Computed values

Crystal & Symmetry & System & experiment & Theory & Remark & Result \\
\hline
Al3GaP4S12Se4 & P1 & -0.5% biaxial strain in the (001) plane & - & r2SCAN meta-GGA & - & V/N 23.6 Å³/atom \\
Br12 Na4 Pb3 Sn1 & I4/m & - & - & r2SCAN meta-GGA & - & V/N 36.8 Å³/atom \\
Ga2 S2 Se1 Te1 Zn1 & P1 & - & - & rMS-RPBEl & doubtful: it includes the strain energy of another functional's geometry & heat of formation -0.54 eV/atom \\
Y3ScO6 & R-3 & +1.5% uniaxial strain along [0001] & - & HSE06 hybrid DFT & - & V/N 14.1 Å³/atom \\
C4 Mo1 Si2 Zr1 & P3m1 & P3m1-ordered, unlike-pair fraction 10% & - & mBEEF & doubtful: it includes the strain energy of another functional's geometry & heat of formation 0.05 eV/atom \\
Cd6SeTe5 & P3m1 & - & - & r2SCAN meta-GGA & - & heat of formation -0.58 eV/atom \\
Au1 Cu1 Ni2 Sn4 & P$\bar{3}$1m & - & - & r2SCAN meta-GGA & - & V/N 18.7 Å³/atom \\
Cd1 Se1 Sn1 Te1 & R3m & in the SnGeSeTe lattice & - & HSE06 hybrid DFT & - & density of states within about 0.2 eV of the Fermi energy 0.062 states/eV per atom \\
B1 In3 P4 & R$\bar{3}$m & P = 6 GPa & - & AM05 & doubtful: the k-mesh, or the interpolation on it, may be too coarse & density of states within about 0.2 eV of the Fermi energy 0.416 states/eV per atom \\
C3 Mo1 Si1 V1 & P3m1 & - & - & BLYP & - & density of states within about 0.2 eV of the Fermi energy 0.491 states/eV per atom \\
Rh2 Ru1 Sn3 U3 & P$\bar{6}$ & +1.5% equibiaxial strain in (0001) & - & GGA-PBEsol & - & V/N 20.3 Å³/atom \\
Ag1 Cd4 Cu1 & C2/m & - & - & GGA-PBEsol & - & density of states within about 0.2 eV of the Fermi energy 0.210 states/eV per atom \\
Cr2 Hf1 N5 Ti2 & R3m & -3.6% equibiaxial strain in (10$\bar{1}$0) & - & GGA-PBEsol & - & V/N 8.9 Å³/atom \\
anticotunnite lithia & - & - & Li2O (Fm-3m): density 2.013 g/cm³ (298 K) & HSE06 hybrid DFT & - & lattice constant a 5.046 Å; cell length b 3.085 Å; c 5.815 Å; ρ$_{calc}$ 2.193 g/cc; average nearest-neighbor distance ⟨d$_{NN}$⟩ 1.938 Å; shortest bond length from O to its first coordination sphere 1.938 Å \\
C$_{18}$H$_{4}$F$_{4}$N$_{4}$Se$_{4}$ & P$\bar{1}$ & - & - & HSE06+D3 & - & ρ$_{calc}$ 2.464 g/cc; average nearest-neighbor distance ⟨d$_{NN}$⟩ 1.335 Å; lattice constant a 4.177 Å; cell length b 6.726 Å; c 16.37 Å; average of the 2 shortest interatomic distances from the Se site 1.888 Å \\
SnS & P21/m & +1% biaxial strain in the (001) plane & unstrained SnS (Pnma): volume 24.31 Å³/atom (diffraction) & rev-vdW-DF2 & - & V/N 24.6 Å³/atom \\
Mo1 W6 & C2/m & - & - & r2SCAN meta-GGA & - & density of states within about 0.2 eV of the Fermi energy 0.418 states/eV per atom \\
MoWIr4Al2 & P4/mmm & - & - & PET-OMat-S (machine-learned potential) & - & heat of formation -0.62 eV/atom \\
Au1 Sb1 Zn1 & P6$_{3}$mc & - & - & rMS-RPBEl & - & density of states within about 0.2 eV of the Fermi energy 0.374 states/eV per atom \\
Ag1 Lu1 O1 Se1 & P4/nmm & - & - & DFT-LDA & doubtful & hole effective mass (harmonic mean over directions) 0.331 m₀ \\
Pt2 Si1 Sn1 & Fdd2 & - & - & MACE-MPA-0 (machine-learned potential) & doubtful: it relaxed to a cell whose proportions differ from the given one's by over 8% & lowest optical phonon frequency at Γ (imaginary shown as negative) 37.34 cm-1 \\
germanium ditelluride & P4$_{1}$2$_{1}$2 & - & GeTe2 (phase not stated): optical gap 0.81 eV (film, annealed at 160 °C, partly crystallised, Tauc plot) & evGW@r²SCAN & - & calculated band-gap energy 1.29 eV \\
Co1 Ir2 Nb1 & Ama2 & - & - & GGA-PBEsol & - & V/N 13.8 Å³/atom \\
S2 Se2 Ti1 W1 & P$\bar{3}$m1 & -0.5% equibiaxial strain in (0001) & - & HISS & - & density of states within about 0.4 eV of the Fermi energy 0.153 states/eV per atom \\